First-principles data

B2Al3P4As [R3m], neutral P vacancy (site 3 of 4), 40-atom cell by r2SCAN+D3(BJ) → net μ$_{spin}$ per cell 1 Bohr magnetons, maximum local spin moment 0.302 Bohr magnetons
ordered In$_{0.5}$Al$_{0.5}$P$_{0.5}$Sb$_{0.5}$ [R3m], Ge$_{\mathrm{Sb}}$ center, 1 in 7 by optB86b-vdW → theoretical electronic gap between occupied and empty levels 0.000 eV
Si5C2Ge2Sn [R3m] by DFT-LDA → elastic constant C$_{33}$ 250.6 GPa, elastic constant C$_{44}$ 48.20 GPa, Hill-averaged Poisson ratio 0.287
HgZn$_{2}$SeTe$_{2}$ [P3m1], neutral Cu$_{\mathrm{i}}$ center, 24-atom cell, from the pure elements by PET-MAD-S 1.6 (machine-learned potential) → defect formation enthalpy ΔH$_{f}$ 1.61 eV
PbAs$_{2}$O$_{6}$ [P$\bar{3}$1m] by GGA-PBEsol → V/N 12.8 Å^3/atom
SnHfS$_{2}$Se$_{2}$ [P2/m] by PBE+D3(BJ) (remark: without LO-TO splitting) → highest-frequency Γ mode without LO–TO splitting 303 cm⁻¹
ordered Cs$_{0.75}$K$_{0.25}$TlO [P1] by r²SCAN → V/N 27.7 Å^3/atom
RuLaSrBaO$_{6}$ [R3] by optB88-vdW → V/N 15.5 Å^3/atom
KC [Immm], (100) surface, 9.3 Å film by HSE03 → ionisation energy 4.49 eV
Ru2Cu3Al5 [P4/mmm] by r²SCAN (remark: doubtful) → density of states within about 0.4 eV of the Fermi energy 0.303 states/eV per atom
SrBaH$_{3}$NO$_{6}$ [P$\bar{6}$] by MACE-MPA-0 (machine-learned potential) (remark: doubtful: the cell is unstable against strain in DFT) → bulk elastic modulus 48 GPa
ordered Cs$_{0.5}$Rb$_{0.5}$H$_{2}$PO$_{4}$ [Pm] by GGA-PBE → mean interatomic distance between rubidium and its 4 nearest neighbouring atoms 3.077 angstrom, mean interatomic distance between cesium and its 4 nearest neighbouring atoms 3.172 angstrom
Al$_{2}$NiCo [P4/mmm], Fe$_{\mathrm{Co}}$ center, 12.5% Fe by GGA-PBE → density of states within about 0.4 eV of the Fermi energy 0.503 states/eV per atom, degree of spin polarisation around E$_{F}$ 4.48 %, net μ$_{spin}$ per cell 5.721 Bohr magnetons, maximum local spin moment 0.733 Bohr magnetons
tantalum trialuminide, (100) slab, about 8 Å thick, with Cu for the outermost Al by GGA-PBE → nearest-neighbor distance averaged over all atoms 2.621 angstrom, vertical height h between the lowest and highest atoms 5.540 angstrom, nearest-neighbour distance from a substitution site to the rest of the slab 2.601 angstrom
lithium indium sulfide [R3m], (11$\bar{2}$0) surface plane, 5.6 Å film by MACE-MPA-0 (machine-learned potential) → surface energy σ 0.43 J/m²
ordered Sc$_{0.75}$In$_{0.25}$N [C2/m], (010) surface plane, 8.0 Å film by GGA-PBE (remark: doubtful: it includes the strain energy of another functional's geometry) → surface energy σ 2.36 J/m²
Al$_{4}$CuPt [R$\bar{3}$m], (11$\bar{2}$0) surface plane, 8.2 Å film by PET-MAD-S 1.6 (machine-learned potential) → surface energy σ 1.45 J/m²
indium(III) antimonide-I, (110) surface plane, 9.4 Å film by SevenNet-l3i5 (machine-learned potential) → surface energy σ 0.27 J/m²
Al$_{2}$Hf$_{6}$CN [C2/m] by r²SCAN → heat of formation -0.88 eV per atom
ordered In$_{0.5}$Ga$_{0.5}$Se, Zn$_{\mathrm{In}}$ center in a sheet, 1 in 9 by GGA-PBE (remark: doubtful) → net μ$_{spin}$ per cell 0.500 Bohr magnetons, maximum local spin moment 0.055 Bohr magnetons
Hf$_{3}$Mg$_{2}$O$_{8}$ [P6$_{3}$mc], In$_{\mathrm{Mg}}$ center (4-fold site), 1 in 4 by HSEsol (remark: doubtful) → net μ$_{spin}$ per cell 0.500 Bohr magnetons, maximum local spin moment 0.189 Bohr magnetons
W$_{2}$CuLi$_{2}$O$_{8}$ [P$\bar{1}$] by r²SCAN → maximum local spin moment 0.690 Bohr magnetons [measured: ordered moment 0.65 μB (for Cu, at 1.5 K, by neutron diffraction, on a polycrystal)]
HfO2 [P42/nmc], (100) surface, 7.2 Å film by revPBE → ionisation energy 5.80 eV
Cu$_{2}$AgNaBa$_{2}$O$_{4}$ [P$\bar{1}$], Pd$_{\mathrm{Cu}}$ center (6-fold site), 1 in 6 by HSE (remark: doubtful) → theoretical max. energy gap near E$_{F}$ 1.605 eV
alpha-caesium chloride [Pm$\bar{3}$m] by r²SCAN → V/N 35.5 Å^3/atom [measured: volume 35.04 Å³/atom (diffraction)]
LiH$_{2}$N [C2], C$_{\mathrm{N}}$ center, 1 in 8 by GGA-PBEsol → net μ$_{spin}$ per cell 1 Bohr magnetons
WTaN$_{2}$ [Cm] by GGA-PBEsol → V/N 12.2 Å^3/atom
TiTaSi$_{2}$ [Cmmm], (100) surface plane, 10.7 Å film by GGA-PBEsol → E$_{vac}$ − E$_{F}$ 4.16 eV
B27 titanium monosilicide by GGA-PBE → density of states within about 0.2 eV of the Fermi energy 0.314 states/eV per atom
tin antimonide [I$\bar{4}$m2], (100) surface plane, 5.9 Å film by r²SCAN (remark: doubtful: it includes the strain energy of another functional's geometry) → surface energy σ 0.27 J/m²
ordered Al$_{0.75}$Ga$_{0.25}$N [Pm$\bar{3}$m] by DFT-LDA → mixing energy relative to AlN and GaN in the Fm$\bar{3}$m structure 28.68 meV atom⁻¹
copper chromium disulfide [R3m], (11$\bar{2}$0) surface plane, 6.9 Å film by DFT-LDA → E$_{vac}$ − E$_{F}$ 4.94 eV